{"formula": "Ti₂Cl₃I₃", "sg": "No. 38", "xc": "DFT (LDA)", "largest spin moment on one atom [μB]": 0.086}
{"formula": "MnVO₃", "sg": "No. 148", "case": "1.5 GPa", "xc": "DFT (r2SCAN)", "largest spin moment on one atom [μB]": 4.301}
{"formula": "Sr₄Ti₂CrO₁₀", "sg": "No. 139", "xc": "PBE+U", "largest spin moment on one atom [μB]": 2.040}
{"formula": "Rb2CrI6O18", "sg": "P-1", "xc": "PBE+U", "largest spin moment on one atom [μB]": 2.170}
{"formula": "EuCo4Ni5In2", "sg": "P4/mbm", "xc": "PBE+U", "largest spin moment on one atom [μB]": 6.710}
{"formula": "BaRuO2Se", "sg": "P4/mmm", "case": "at 15 GPa", "xc": "LAK", "remark": "doubtful", "largest spin moment on one atom [μB]": 1.713}
{"formula": "Li₂Mn₃GaO₈", "sg": "No. 166", "case": "16 GPa", "xc": "hybrid DFT (HSE06)", "largest spin moment on one atom [μB]": 2.589}
{"formula": "rock-salt CrN", "sg": "Fm-3m", "xc": "hybrid DFT (HSE06)", "remark": "not the ground state", "largest spin moment on one atom [μB]": 2.835, "experimental value": "ordered moment = 2.4 μB (for Cr, in the orthorhombic phase below the Néel point, by neutron diffraction)"}
{"formula": "Cr2Ni3Zn", "sg": "P4/mmm", "xc": "DFT-PBE", "remark": "doubtful", "largest spin moment on one atom [μB]": 0.000}
{"formula": "Ta₃VS₁₀", "sg": "No. 99", "case": "3 GPa", "xc": "vdW-DF-cx", "remark": "doubtful", "largest spin moment on one atom [μB]": 0.318}
{"formula": "Sr₂NiMoO₆", "sg": "No. 225", "xc": "DFT-PBEsol", "largest spin moment on one atom [μB]": 1.554, "experimental value": "Sr2NiMoO6 (I4/m): ordered moment = 1.92 μB (for Ni, 2 K, neutron powder diffraction)"}
{"formula": "MnSiO3", "sg": "R-3", "case": "on the lattice of MnGeO3", "xc": "DFT-PBEsol", "largest spin moment on one atom [μB]": 4.426}
{"formula": "LiFeP₂O₇", "sg": "No. 4", "xc": "DFT-PBEsol", "largest spin moment on one atom [μB]": 4.070, "experimental value": "ordered moment = 4.6 μB (for Fe, at 1.5 K)"}
{"formula": "GdScO₃", "sg": "No. 62", "case": "+3% (001) biaxial strain, out-of-plane dimension fixed", "xc": "LAK", "largest spin moment on one atom [μB]": 6.710}
{"formula": "MnAl₂Te₄", "sg": "No. 42", "case": "biaxial ε∥ = -2.4%, (001) plane", "xc": "DFT-PBE", "largest spin moment on one atom [μB]": 4.567}
{"formula": "HfV₆In₆", "sg": "No. 65", "xc": "DFT-PBE", "largest spin moment on one atom [μB]": 0.750}
{"formula": "MnV2O6", "sg": "C2/m", "case": "at 16 GPa", "xc": "DFT (r2SCAN)", "largest spin moment on one atom [μB]": 4.148}
{"formula": "NaCrSe₂", "sg": "No. 12", "xc": "DFT-PBEsol", "remark": "not the ground state", "largest spin moment on one atom [μB]": 2.744, "experimental value": "NaCrSe2 (R-3m): ordered moment = 2.3 μB (for Cr, neutron diffraction)"}
{"formula": "Ni₄MnVO₈", "sg": "No. 44", "xc": "PBE+U", "largest spin moment on one atom [μB]": 3.920}
{"formula": "Cs₂LiFeF₆", "sg": "No. 164", "case": "in the Rb₂LiFeF₆ lattice", "xc": "DFT-PBE", "largest spin moment on one atom [μB]": 3.893}
{"formula": "Sr₂NiB₂O₆", "sg": "No. 14", "xc": "DFT (r2SCAN)", "largest spin moment on one atom [μB]": 1.660}
{"formula": "Mo₂Co", "sg": "No. 225", "xc": "DFT-PBE", "remark": "not the ground state; doubtful", "largest spin moment on one atom [μB]": 0.265}
{"formula": "NiMn", "sg": "No. 123", "case": "under uniaxial strain of -1.5% in the [001] direction", "xc": "DFT (r2SCAN)", "largest spin moment on one atom [μB]": 3.332}
{"formula": "CdCl2-type NiCl2", "sg": "R-3m", "xc": "TASK", "largest spin moment on one atom [μB]": 1.631, "experimental value": "ordered moment = 2.11 μB (for Ni)"}